How well do first-principles methods describe orthorhombic CuTe?

Formation energy
- calculated, PBE0: -0.14 eV/atom
- calculated, OFR2: -0.059 eV/atom
- calculated, vdW-DF3-opt2: -0.043 eV/atom
- calculated, r²SCAN+rVV10, corrected for spin-orbit coupling: -0.065 eV/atom
- calculated, r²SCAN+D4: -0.06 eV/atom
- calculated, r2SCAN: -0.08 eV/atom
- calculated, LDA: -0.036 eV/atom
- calculated, r²SCAN0: -0.158 eV/atom
- calculated, BLYP: -0.072 eV/atom
- calculated, PBE: -0.064 eV/atom
- calculated, PBE+D3: -0.006 eV/atom
- calculated, PBEsol: -0.049 eV/atom
- calculated, rVV10: -0.006 eV/atom
- calculated, HSE06: -0.144 eV/atom
- lab: -23.19 kJ/mol, or -0.1202 eV/atom (formation enthalpy, powder, 298 K, high-speed emf)
- lab: -23.5 kJ/mol, or -0.122 eV per atom (formation enthalpy, give or take 0.016, at 298 K, from the electromotive force of cells)
- lab: -23.6 kJ/mol, or -0.1223 eV/atom (formation enthalpy, powder, 298 K, emf)
- lab: -6 kcal/mol, or -0.13 eV/atom (formation enthalpy, 298 K)

Density
- calculated, rev-vdW-DF2: 7 g/cm³
- calculated, r²SCAN+rVV10: 6.99 g/cm³
- calculated, optB86b-vdW: 7.03 g/cm³
- calculated, r2SCAN: 6.57 g/cm³
- calculated, r²SCAN+D4: 6.95 g/cm³
- calculated, vdW-DF3-opt2: 7.06 g/cm³
- calculated, r²SCAN+D3(BJ): 7.081 g/cm³
- calculated, HSE06: 6.5 g/cm³
- lab: 7.09 g/cm³ (orthorhombic, 298 K)
- lab: 7.1 g/cm³ (vulcanite, calculated from unit cell, X-ray)

Cohesive energy
- calculated, the RPA on formation and cohesion (on r²SCAN's orbitals): 2.83 eV/atom
- calculated, r²SCAN+rVV10: 3.39 eV/atom
- calculated, r2SCAN: 3.16 eV/atom
- lab: 578 kJ/mol, or 3 eV per atom (heats of formation)

Volume
- calculated, r2SCAN: 24.14 Å³/atom
- calculated, SCAN: 23.19 Å³/atom
- calculated, optPBE-vdW: 24.21 Å³/atom
- calculated, vdW-DF-cx: 21.95 Å³/atom
- calculated, revPBE+D3: 20.3 Å³/atom
- calculated, PBEsol: 22.01 Å³/atom
- calculated, HSE06: 24.43 Å³/atom
- calculated, PBE: 25.52 Å³/atom
- calculated, vdW-DF3-opt2: 22.48 Å³/atom
- calculated, BEEF-vdW: 24.6 Å³/atom
- calculated, PBE+D3(BJ): 21.26 Å³/atom
- calculated, LDA: 21.17 Å³/atom
- calculated, HSE06+D3(BJ): 20.39 Å³/atom
- calculated, PBE0: 24.31 Å³/atom
- lab: 22.45 Å³/atom (diffraction)
- lab: 21.37 Å³/atom (diffraction)